DFT results

HSE06 predicts that BaNiO3 (Pm-3m) has a net magnetization of 0.00 μB/atom.
PBEsol gives MnCo2Sn (Fm-3m) (+3% uniaxial strain along [110]) a net magnetization of 1.26 μB/atom. Measurements on unstrained MnCo2Sn (Fm-3m) find a saturation moment per atom of 1.27 μB (saturation magnetisation).
r2SCAN gives Co2Pt2Cu3 (C2/m) a net magnetization of 0.62 μB/atom.
LDA gives FeRhPd2 (P4/mmm) a net magnetization of 1.07 μB/atom.
r2SCAN gives FeCo5Pd (R3m) (uniaxial [11-20] strain of -2.4%) a net magnetization of 1.73 μB/atom.
LDA gives IrCo2 (Fd-3m) a net magnetization of 1.29 μB/atom.
vdW-DF gives MnCuSn (Pnma) a net magnetization of 1.14 μB/atom.
LDA gives HfFe4Al8 (I4/mmm) (at 7.5 GPa) a net magnetization of 0.30 μB/atom.
revM06 predicts that H4NiO2I2 (Pmna) (at a pressure of 2.5 GPa) has a net magnetization of 0.22 μB/atom.
MS1 predicts that NaAc2FeSe6 (Fm-3m) has a net magnetization of 0.29 μB/atom.
MS-PBEl predicts that Ti3VO8 (Immm) ((100)-plane biaxial strain: +1.5%) has a net magnetization of 0.08 μB/atom.
AM05 gives BaSrCo2O6 (P4/mmm) (P4/m before relaxation) a net magnetization of 0.54 μB/atom.
HSE06 predicts that Ca5CrSe6 (C2/m) has a net magnetization of 0.33 μB/atom.
HSE06 predicts that MgCrO3 (Cmcm) has a net magnetization of 0.40 μB/atom.
HISS gives Fe3Pt4Ga (Pmmm) a net magnetization of 1.40 μB/atom.
TPSS predicts that FeCo2PtN (P4/mmm) ((001)-plane biaxial strain: +1%) has a net magnetization of 1.26 μB/atom.